When the (110) surface plane of Fe₃Rh (I4/mmm) is calculated with DFT-r2SCAN, the surface energy γ is 2.47 J/m2. We ran r2SCAN+rVV10 on diphosphorus trisulfide (P2/c) and found that its calculated density is 2.28 g/cm³ and its cohesion energy is 3.45 eV atom⁻¹. Experimentally, BAs (F-43m) has a band gap of 1.82 eV (zincblende) and a smallest direct gap of 4.12 eV (zinc blende, 300 K, spectroscopic ellipsometry). When cubic boron monoarsenide (F4̄3m) is calculated with QSGW with the vertex, the quasiparticle band gap from QSGW including vertex corrections is 2.13 eV and the minimum vertical gap Eg,dir at the vertex-corrected QSGW level is 4.37 eV. We ran strained cells' stresses (r2SCAN+rVV10) on MgAs₂Te₂Se₂ (R3̄m) (temperature: 300, bands: hse06, carriers: electrons, doping: 19) and found that its input longitudinal modulus for the AMSET calculation is 68 GPa. We ran r2SCAN+rVV10 on K3In13As10 (R3m) and found that its shear modulus of elasticity is 21 GPa and its E is 54 GPa. We ran DFT-r2SCAN on ZnAl (P6₃/mmc) and found that its ΔHf is 0.03 eV atom⁻¹. When ZrTiS₃ (C2/m) is calculated with DFT-r2SCAN, the calculated density is 4.03 g/cm³, the cohesion energy is 5.60 eV atom⁻¹ and the density of states at the Fermi level is 0.296 per eV per atom. We ran DFT-HSE06 on BaZnPF (P4/nmm) and found that its magnetization M is 0.00 μ_B/atom. We ran DFT-r2SCAN on CoNi₃Si₈ (Cmmm) and found that its calculated density is 4.99 g/cm³, its cohesion energy is 5.07 eV atom⁻¹ and its density of states at the Fermi level is 0.123 per eV per atom. When CaRhSn2 (Cmcm) is calculated with DFT-r2SCAN, the intermediate-to-maximum principal plasma frequency ratio is 0.84, the flat-surface solar absorptance is 46 %, the visible light transmission (VLT) at 10 nm film thickness is 33 %, the quasi-static Q_LSPR (−ε1/ε2) at 633 nm is 0.00, the 633 nm reflectivity is 45 % and the difference in reflectivity between polarization directions at a wavelength of 633 nm is 14 points. When Na₇Sr₈Mg₉ (P3̄m1) is calculated with DFT-r2SCAN, the mean linear thermal expansion coefficient at 300 K within the full quasi-harmonic approximation (r2SCAN) is 30.9 ×10⁻⁶ K⁻¹, the absolute ratio of negative- to positive-Grüneisen mode contributions to thermal expansion at 300 K, calculated with r²SCAN is 0.00 % and the (∂T/∂P)_S at 300 K (r2SCAN) is 21.4 K/GPa. We ran DFT-r2SCAN on AgAsSe (Pnma) and found that its bulk modulus K is 48 GPa. When Al₇Sn₂GeSiSb₇ (P3m1) is calculated with r2SCAN+rVV10, the shear modulus of elasticity is 33 GPa and the E is 83 GPa. We ran r2SCAN+rVV10 on Rb₃Li₄Mg₄H₅F₁₀ (Amm2) and found that its ΔHf is -2.43 eV atom⁻¹. When BaLaScZrO₆ (P2₁) is calculated with DFT-r2SCAN, the mean atomic volume is 14.1 Å3/atom. When CdPtO₃ (Pmma) is calculated with DFT-HSE06, the ΔHf is -0.75 eV atom⁻¹.